Rb$_2$Sn$_2$O$_3$ [I2$_1$3, No. 199] by DFT-PBE → V/N 24.5 Å3/atom; vs experiment: Rb2Sn2O3 (R-3m): volume 23.07 Å³/atom (diffraction)
BaBiF$_6$ [P1, No. 1] by r2SCAN+rVV10 → density ρ 6.58 g cm⁻³, formation energy with respect to competing phases 43 meV atom⁻¹, E$_{coh}$ per atom 4.32 eV atom⁻¹
Ba3H4Cl [R3] by r2SCAN+rVV10 → V/N 22.9 Å3/atom
WFe$_3$Co$_2$Al$_4$ [P4/nmm, No. 129] by DFT-r2SCAN → V/N 11.7 Å3/atom
VPoCl6 [P-31m] by r2SCAN+U → enthalpy of formation -1.08 eV atom⁻¹
Lu4Hf3O12 [P-1] by r2SCANh → theoretical minimum direct band gap 5.97 eV, theoretical band gap with SOC 5.93 eV, density ρ 9.91 g cm⁻³, formation energy with respect to competing phases -20 meV atom⁻¹
HfZr$_2$ [P-62m, No. 189] by DFT-r2SCAN → magnetic moment 0.00 Bohr magnetons per atom
Rb$_4$Cu$_4$S$_5$ [Cmmm, No. 65] by DFT-r2SCAN → V/N 24.7 Å3/atom
KLaAlF$_7$ [P2$_1$, No. 4] by an optimally tuned hybrid (PBE-based, with a spin-orbit correction) → theoretical difference between the minimum direct gap and the fundamental gap with the optimally tuned hybrid functional 0.00 eV
NiGe$_2$ [Fm-3m, No. 225] by DFT-r2SCAN → V/N 15.3 Å3/atom
Ti$_3$Mo$_2$Mn$_{10}$Al$_5$ [C2/m, No. 12] by DFT-r2SCAN → enthalpy of formation -0.24 eV atom⁻¹
Th$_3$SnGe [Cmmm, No. 65] by DFT-r2SCAN → density ρ 10.29 g cm⁻³, formation energy with respect to competing phases 9 meV atom⁻¹, E$_{coh}$ per atom 5.66 eV atom⁻¹, N(E$_F$) 0.81 per eV per atom
Ta$_3$Co$_3$B$_2$P [P-62m, No. 189] by DFT-r2SCAN → V/N 11.5 Å3/atom
Rb3P [Fm-3m] by DFT-HSE06 → theoretical minimum direct band gap 1.50 eV
Ru$_2$ZrGe [Fm-3m, No. 225] by DFT-PBE → density ρ 9.81 g cm⁻³, E$_{coh}$ per atom 6.46 eV atom⁻¹, N(E$_F$) 0.02 per eV per atom
MnFe$_2$TcO$_6$ [R3, No. 146] by r2SCAN+U → theoretical minimum direct band gap 1.68 eV